DFT results

When unstrained V2Zn3O8 (Cmce) is measured, the band gap is 2.96 eV (powder, UV-vis absorption edge with integrating sphere). V2Zn3O8 (space group R-3m) (-1% biaxial strain in the (0001) plane) was studied in hybrid DFT (HSE06), where its calculated band gap equals 4.50 eV.
Within hybrid DFT (HSE06), CsInTe (space group Cmcm) is found to have a calculated band gap of 0.00 eV.
CrAs2 (space group Pnn2) (at 2.5 GPa) was studied in hybrid DFT (HSE06), where its net magnetic moment equals 0.00 μB per atom.
AgMg2H5 (space group Cmcm) was studied in hybrid DFT (HSE06), where its calculated smallest direct gap equals 2.066 eV.
Within rSCAN, Pd3IrY2 (space group R-3m) is found to have a density of states within about 0.2 eV of the Fermi level of 0.724 states/eV per atom.
Within LDA+U, C14H24N2NiO15P4 (space group C2/c) (at 1 GPa) is found to have a largest spin moment on one atom of 1.718 μB.
Within BLYP, InLu3C (space group Pm-3m) (+1.6% biaxial strain in the (110) plane, other dimensions held) is found to have a density of states within about 0.2 eV of the Fermi level of 0.148 states/eV per atom, an energy relative to the unstrained cell of 6.938 meV/atom and a mean in-plane stress, positive in tension of 2.955 GPa.
TiNi6Al (space group Pmm2) was studied in PBEsol+SOC, where its density of states within about 0.2 eV of the Fermi level equals 0.805 states/eV per atom.
Within DFT (r2SCAN), Sn3Gd (space group P4/mmm) (-1.5% uniaxial strain along [110], other dimensions held) is found to have a net magnetic moment of 0.00 μB per atom.
Within hybrid DFT (HSE06), GaAlCo2Ta8 (space group P422) is found to have a calculated band gap of 0.00 eV.
Within LAK, GaAl3P2As2 (space group Amm2) is found to have a calculated smallest direct gap of 2.187 eV.
RhRu5 (space group C2/m) (-1.2% biaxial strain in the (001) plane) was studied in r2SCAN+rVV10, where its calculated band gap equals 0.00 eV.
Within TM, CdPt2Sc (space group P4/mmm) (at 5 GPa) is found to have a volume of 16.6 Å³ per atom.
Within DFT-PBEsol, NpPt (space group Cmcm) (+2% biaxial strain in the (001) plane) is found to have a net magnetic moment of 1.97 μB per atom.
Experiment gives unstrained Al2CdSe4 (I-4) a band gap of 3.07 eV (single crystal, 85 K, transmittance and reflectance). Within r2SCAN+D3(BJ), thiogallate-type Al2CdSe4 (-0.8% biaxial strain in the (001) plane) is found to have a calculated smallest direct gap of 2.692 eV.
Fe5Ir (space group C2/m) was studied in DFT (r2SCAN), where its volume equals 10.7 Å³ per atom.